Computed values

| crystal | space group | observed | functional | result |
|---|---|---|---|---|
| corundum-type titanium(III) oxide | R-3c, No. 167 | bulk modulus 208 GPa | rev-vdW-DF2 | bulk modulus K 224 GPa |
| tetragonal diplatinum silicide | - | formation enthalpy -213 kJ/mol (298 K) | SCAN | formation energy from the elements -0.91 eV/atom |
| HgBa2S5 | Pnma, No. 62 | a = 12.19, b = 8.677, c = 8.371 Å (293 K, diffraction, on the paper's own axes) | PBE | cell parameter a 12.242 Å; unit-cell parameter b 8.802 Å; c-axis lattice parameter 8.502 Å |
| Bi2ZnB2O7 | Pba2 | volume 12.13 Å³/atom (293 K, diffraction) | revTPSS | atomic volume 12.2 A^3/atom |
| CuBaSeF | P4/nmm, No. 129 | - | SCAN | atomic volume 20.3 A^3/atom |
| Cu2Y | Imma, No. 74 | - | BEEF-vdW | formation energy from the elements -0.29 eV/atom |
| MnB4 | P21/c | - | revPBE+D3 | formation energy from the elements -0.35 eV/atom |
| UO2 (uranium dioxide) | Fm-3m, No. 225 | volume 13.63 Å³/atom (diffraction) | PBE+D3 | atomic volume 13.1 A^3/atom |